{"formula": "PbSrZr2O6", "sg": "Cm", "xc": "DFT (PBE)", "calculated min. direct gap [eV]": 3.694}
{"formula": "Cu6SbAsS8", "sg": "Pm", "case": "under biaxial strain of -2.4% in the (100) plane", "xc": "DFT-LDA", "DOS within ~0.4 eV of EF [states/eV per atom]": 0.311}
{"formula": "hafnium nitride (HfN)", "sg": "P6_3/mmc", "case": "P63/mmc starting geometry", "expt.": "HfN (cubic, Fm-3m): formation enthalpy -369 kJ/mol (298 K)", "xc": "PET-OMAD-S (machine-learned potential)", "formation energy [eV/atom]": -1.91}
{"formula": "wurtzite-derived orthorhombic zinc tin nitride", "sg": "Pna2_1", "xc": "HSE06 hybrid DFT", "calculated bandgap [eV]": 1.36}
{"formula": "K2TaVO6", "sg": "Amm2", "xc": "DFT-LDA", "remark": "doubtful: it includes the strain energy of another functional's geometry", "formation energy [eV/atom]": -2.91}
{"formula": "CuFeOSe", "sg": "P3m1", "xc": "DFT (PBE)", "remark": "not the ground state", "calculated bandgap [eV]": 0.00}
{"formula": "Mg2ReB6", "sg": "P6/mmm", "xc": "PET-OMat-S (machine-learned potential)", "lowest Γ-point phonon frequency excluding acoustic modes (imaginary reported as negative) [cm⁻¹]": 97.79}
{"formula": "Zn3STe2", "sg": "Cm", "case": "under biaxial strain of -1.5% in the (010) plane", "xc": "DFT (PBE)", "cell volume per atom [A^3/atom]": 25.5}
{"formula": "Li2MnV3O8", "sg": "R3m", "case": "uniaxial strain ε = -1% along [0001]", "xc": "revTPSS", "electron band mass [mₑ]": 1.82}
{"formula": "Pb2ZrSiO6", "sg": "P4mm", "xc": "MACE-MPA-0 (machine-learned potential)", "cell volume per atom [A^3/atom]": 13.0}
{"formula": "ScInN2", "sg": "P3m1", "xc": "PET-OMat-S+D3(BJ) (machine-learned potential)", "formation energy [eV/atom]": -0.98}
{"formula": "Pb3SnRu2O9", "sg": "P4/mmm", "xc": "AM05", "DOS within ~0.4 eV of EF [states/eV per atom]": 0.432, "spin polarization near EF [%]": -10.85, "maximum site-projected spin moment [μ_B]": 1.086}
{"formula": "HfAu2", "sg": "I4/mmm", "xc": "r2SCAN meta-GGA", "DOS within ~0.2 eV of EF [states/eV per atom]": 0.471, "average band velocity magnitude at EF [10⁵ m/s]": 3.372}
{"formula": "tetragonal silver tantalate", "xc": "DFT (PBE)", "average ε∞": 6.854, "orientationally averaged refractive index in the long-wavelength limit": 2.618}
{"formula": "TaSi3C4", "sg": "P3m1", "xc": "PET-OMAD-S (machine-learned potential)", "lowest Γ-point phonon frequency excluding acoustic modes (imaginary reported as negative) [cm⁻¹]": 46.00}
{"formula": "CdZnSeTe", "sg": "P3m1", "xc": "PET-MAD-S 1.6 (machine-learned potential)", "lowest Γ-point phonon frequency excluding acoustic modes (imaginary reported as negative) [cm⁻¹]": 37.94}
{"formula": "InB2N2Sb", "sg": "Cm", "xc": "rVV10", "formation energy [eV/atom]": -0.17}
{"formula": "Cs2HfZrBr6", "sg": "P-3m1", "xc": "BLYP", "DOS within ~0.2 eV of EF [states/eV per atom]": 0.558}
{"formula": "InAlO3", "sg": "R3c", "xc": "DFT (PBEsol)", "hole effective mass (harmonic mean over directions) [mₑ]": 2.686, "GH [GPa]": 101.8, "Hill Young's modulus EH [GPa]": 257.1, "elastic tensor component C11 [GPa]": 375.9, "elastic tensor component C12 [GPa]": 155.3}
{"formula": "PbSiC2", "sg": "P-4m2", "xc": "GW (G₀W₀@LDA)", "calculated min. direct gap [eV]": 1.500}
{"formula": "CdHgS2", "sg": "P3m1", "xc": "HSE06@PBE", "calculated bandgap [eV]": 1.02}
{"formula": "Fe3Sn", "sg": "Pm-3m", "case": "in the Fe3Ga lattice", "expt.": "unstrained Fe3Sn (P63/mmc): saturation moment per atom 1.7 μB (single crystal, 2 K, SQUID magnetometry)", "xc": "revTPSS", "magnetization M [μB/atom]": 1.57}
{"formula": "SnGeSb2Te5", "sg": "Cm", "case": "under uniaxial strain of +2% in the [001] direction, other dimensions fixed", "xc": "HSE03", "calculated bandgap [eV]": 0.00}
{"formula": "LuCoMnO4", "sg": "R3m", "case": "(0001)-plane biaxial strain: -4.5%, cell clamped out of plane", "xc": "DFT (PBE)", "DOS within ~0.2 eV of EF [states/eV per atom]": 0.216, "maximum site-projected spin moment [μ_B]": 3.378, "avg. in-plane stress (+ = tension) [GPa]": -19.02}
{"formula": "Ca2FeSbO6", "sg": "P21/m", "case": "+3% biaxial strain in the (100) plane", "xc": "DFT (PBE)", "remark": "not the ground state", "unit-cell edge length a [Å]": 5.374, "length of lattice vector b [Å]": 8.001, "unit-cell edge length c [Å]": 5.837, "ρ_calc [g/cm³]": 4.681, "avg. NN distance rNN [Å]": 2.094, "shortest Sb–neighbor distance in the first coordination shell [Å]": 1.997}
{"formula": "Pt2Ni2GeSi3", "sg": "Pm", "case": "-0.8% biaxial strain in the (001) plane", "xc": "DFT (PBEsol)", "maximum first-shell bond length around germanium [Å]": 2.799, "strain along the (001) plane normal [%]": 0.853}
{"formula": "Zr3Fe4Sb2", "sg": "P-62m", "case": "+4.5% uniaxial strain along [11-20], other dimensions held", "xc": "DFT (PBEsol)", "remark": "doubtful: the average over energy may be far from the value at the Fermi level itself, and can even change the other way", "DOS within ~0.2 eV of EF [states/eV per atom]": 0.839}
{"formula": "fcc yttrium trihydride", "case": "(001)-plane biaxial strain: +2.4%, cell clamped out of plane", "xc": "DFT (PBE)", "remark": "doubtful", "DOS within ~0.2 eV of EF [states/eV per atom]": 0.074}
{"formula": "Cs2Sn2Cl3Br3", "sg": "Pmm2", "case": "under biaxial strain of +1.2% in the (001) plane", "xc": "DFT (PBEsol)", "cell volume per atom [A^3/atom]": 36.3}
{"formula": "Ga2AlN3", "sg": "Cm", "case": "+3% uniaxial strain along [100], other dimensions held", "expt.": "Ga2AlN3 (alloy, P63mc): band gap 4.09 eV (film, photoluminescence peak)", "xc": "HSE06@PBE", "calculated min. direct gap [eV]": 3.532}
{"formula": "B4PN3", "sg": "P-43m", "xc": "MACE-MPA-0 (machine-learned potential)", "cell volume per atom [A^3/atom]": 7.6}
{"formula": "CeYCo6B4", "sg": "P6/mmm", "case": "+1.5% biaxial strain in the (0001) plane", "xc": "DFT (PBEsol)", "unit-cell edge length a [Å]": 5.030, "unit-cell edge length c [Å]": 5.892, "ρ_calc [g/cm³]": 8.050, "avg. NN distance rNN [Å]": 2.207, "shortest Y–neighbor distance in the first coordination shell [Å]": 2.904, "maximum first-shell bond length around yttrium [Å]": 2.946}